{"compound": "Cd2SSe", "space_group": "P3m1, #156", "method": "DFT-PBEsol", "computed bandgap energy [eV]": 0.47}
{"compound": "ScGa3B4O12", "space_group": "R32", "method": "DFT-PBE", "crystal density [g/cc]": 4.203, "nearest-neighbor distance averaged over all atoms [angstrom]": 1.514, "lattice parameter a [angstrom]": 9.478, "unit-cell edge length c [angstrom]": 7.455, "average Sc-site bond length (6 nearest neighbors) [angstrom]": 2.269}
{"compound": "GaYN2", "space_group": "P3m1, #156", "method": "DFT (LDA)", "enthalpy of formation [eV atom⁻¹]": -1.09}
{"compound": "ZrPtS4", "system": "sheet, +1% uniaxial strain in its plane, at right angles to a shortest lattice vector", "method": "SevenNet-0 (machine-learned potential)", "remark": "without LO-TO splitting", "top zone-centre optical mode [cm-1]": 317}
{"compound": "HfSi2C3", "space_group": "I-4m2, #119", "method": "DFT-PBEsol", "computed bandgap energy [eV]": 0.24}
{"compound": "IrPtP2F2", "space_group": "P3m1, #156", "system": "at 1.5 GPa", "method": "revPBE", "DOS within ~0.2 eV of EF [states/eV per atom]": 0.502}
{"compound": "WMoP3Sb", "space_group": "Cm, #8", "method": "DFT-PBEsol", "V/N [A^3/atom]": 16.0}
{"compound": "PbCdTe2", "space_group": "P-6m2, #187", "method": "rev-vdW-DF2", "remark": "doubtful", "DOS within ~0.2 eV of EF [states/eV per atom]": 0.353}
{"compound": "HfTiGe2", "space_group": "Amm2, #38", "method": "DFT-PBEsol", "DOS within ~0.2 eV of EF [states/eV per atom]": 0.448, "Fermi-surface average of vF [10⁵ m/s]": 4.079}
{"compound": "LaZrNO2", "space_group": "Pmma, #51", "method": "mBJ", "computed bandgap energy [eV]": 1.70, "experiment": "LaZrNO2 (Pnma): band gap 2.8 eV"}
{"compound": "Pt2SbAs", "space_group": "P-6m2, #187", "system": "-2% biaxial strain in the (0001) plane", "method": "SevenNet-0 (machine-learned potential)", "energy relative to the unstrained structure [meV per atom]": 7.722, "half-trace of the in-plane stress tensor (compression negative) [GPa]": -2.921}
{"compound": "YLuAl2O6", "space_group": "R3, #146", "system": "on the lattice of LuBiAl2O6", "method": "SCAN", "remark": "doubtful", "directionally averaged hole effective mass (harmonic mean) [m_e]": 1.686}
{"compound": "Si7C", "space_group": "P-43m, #215", "system": "-3% biaxial strain in the (001) plane", "method": "DFT (LDA)", "V/N [A^3/atom]": 16.3}
{"compound": "Ta3NbC4", "space_group": "Pmm2, #25", "system": "+0.5% uniaxial strain along [001]", "method": "DFT-r2SCAN", "computed bandgap energy [eV]": 0.00}
{"compound": "PtCoGeSi", "space_group": "Pmn21, #31", "method": "MACE-MPA-0 (machine-learned potential)", "G_Hill [GPa]": 73.91, "Young's modulus (Voigt–Reuss–Hill average) [GPa]": 194.2}
{"compound": "SnSi3C2Ge2", "space_group": "Pm, #6", "system": "+1.5% shear strain between [001] and [010]", "method": "DFT-PBE", "nearest-neighbor distance averaged over all atoms [angstrom]": 2.088, "shortest bond length from Sn to its first coordination sphere [angstrom]": 2.319, "first-shell Sn bond distance (max.) [angstrom]": 2.319}